DFT results

1. Ge2HfO8Zr (space group P2): DFT (r2SCAN) electron effective mass 1.45 mₑ
2. Se8TiZr3 (space group Pmm2), nanosheet, 2 layers: r²SCAN+D3(BJ) (remark: doubtful) valence band maximum below the vacuum level 6.11 eV
3. CaINiP (space group R3m): DFT (LDA) V/N 22.8 Å^3/atom
4. HfZrO4 (space group Pc): DFT-PBEsol V/N 11.1 Å^3/atom
5. S4SnZr (space group P2/m), nanosheet, 2 layers: hybrid DFT (HSE06) computed minimum direct band gap 1.788 eV
6. As2Ga6In6P9Sb (space group Pm): DFT-PBEsol formation energy from the elements -0.24 eV per atom
7. AlO3Ti (space group R3c): DFT-PBEsol elastic stiffness constant C13 131.9 GPa, elastic stiffness constant C33 324.4 GPa, elastic stiffness constant C44 87.13 GPa, highest spin magnetic moment among all atomic sites 0.679 Bohr magnetons
8. PdSiTi (space group F-43m): GLLB-SC computed minimum direct band gap 1.813 eV
9. 2H-SiC (space group P63mc), (10-10) surface, 16.1 Å film, hydrogen-capped: DFT-PBE CBM depth below vacuum 2.37 eV
10. FeB-type SiTi, neutral Ti vacancy defect (Vac_Ti), 32-atom cell: DFT (r2SCAN) mean radial displacement of the defect's first coordination shell (positive outward) -0.078 Å, maximum host-atom displacement 0.114 Å
11. MoS2Te2W (space group Cm): PBE+D3(BJ) V/N 20.3 Å^3/atom
12. FeMnO8Ti4 (space group F-43m): LAK (remark: doubtful) net magnetic moment μ 0.36 μB per atom
13. InAl2P2As (space group Imm2), neutral As-on-In antisite, 30-atom cell: DFT-PBEsol mean radial displacement of the defect's first coordination shell (positive outward) -0.008 Å, maximum host-atom displacement 0.074 Å
14. HfLa2O7Ti (space group Imma): DFT (r2SCAN) E_mix (ref. La2Ti2O7 and La2Hf2O7, both Fd-3m) 2.933 meV atom⁻¹
15. Pb4S3Se (space group R-3m): DFT-PBEsol computed minimum direct band gap 0.183 eV
16. As2Ga2InSb(11-20) (space group P3m1), 8.5 Å film: DFT-PBE surface energy γ 0.33 J/m2
17. SnSiO4 (space group I-4), (100) surface, 5.3 Å film: hybrid DFT (HSE06) CBM depth below vacuum 4.79 eV
18. CSi3(11-20) (space group P3m1), 6.8 Å film: MACE-MPA-0 (machine-learned potential) surface energy γ 0.91 J/m2
19. Ta2AsP (space group Imm2), (010) surface, 8.5 Å film: DFT-PBE surface energy γ 2.57 J/m2
20. MgS3Se3Sn2Zn3 (space group P31m): PET-OMat-S (machine-learned potential) formation energy from the elements -0.60 eV per atom
21. LaO3Y (space group P21/m): DFT (r2SCAN) (remark: doubtful: it includes the strain energy of another functional's geometry) formation energy from the elements -3.81 eV per atom
22. O5Ta2(010) (space group Cmmm), 13.0 Å film: HSE06@PBE computed bandgap 2.84 eV; vs experiment: bulk O5Ta2 (phase not stated): band gap 4.0 eV (approximate)
23. AsGaInSb(100) (space group Pmm2), 15.3 Å film: DFT-PBE valence band maximum below the vacuum level 4.55 eV
24. chalcopyrite CuGaSe2 (space group I-42d): PBE+D3 V/N 22.1 Å^3/atom; vs experiment: volume 21.76 Å³/atom (293 K, diffraction)
25. MgZn(001) (space group C2/m), 18.4 Å film: DFT-PBE E_vac − EF 3.70 eV
26. M'-O4TaY: MACE-MPA-0+D3(BJ) (machine-learned potential) V/N 12.4 Å^3/atom; vs experiment: volume 12.25 Å³/atom (diffraction)
27. N2NbTa(11-20) (space group P-6m2), 8.9 Å film: DFT-PBE near-Fermi-level density of states (DOS, window half-width ≈ 0.2 eV) 0.370 states/eV per atom
28. AgBiO2 (space group C2/m): DFT-PBEsol V/N 18.0 Å^3/atom
29. F3LiMg (space group Cmcm): PBEsol+D3(BJ) direction-averaged hole mass mh (harmonic mean) 2.136 mₑ
30. tetragonal LaO4V(110), 5.3 Å film: DFT (r2SCAN) surface energy γ 0.74 J/m2
31. S3SiZn(010) (space group Cc), 16.7 Å film: DFT-PBE CBM depth below vacuum 4.24 eV
32. Zn2PBr (space group R3m), sheet, 1 layer: PBE+D3(BJ) formation energy from the elements -0.35 eV per atom